Simulation summary

[r2SCAN, against HSE06's band edges] M'-type lutetium orthotantalate, Mg_Lu: defect's donor level, below the conduction-band bottom = 4.82 eV, defect's acceptor level, above the valence-band top = 0.94 eV, defect's deepest level, from the nearer band edge = 0.94 eV
[HSE06, as a correction to r2SCAN] zinc-blende ZnTe, (110) surface: ionisation energy by HSE06 at the most stable face = 5.68 eV, electron affinity by HSE06 = 3.53 eV; vs expt.: ionisation energy = 5.76 eV ((110) face); ZnTe (cubic, F-43m): electron affinity = 3.53 eV (298 K)
[r2SCAN+rVV10] silver gallium diselenide (AgGaSe₂) in P4̄m2, (112) surface: surface energy = 0.42 J/m2
[r2SCAN] Zr₆FeAl₂ in P6̄2m, (213̄0) surface: surface energy = 1.78 J/m2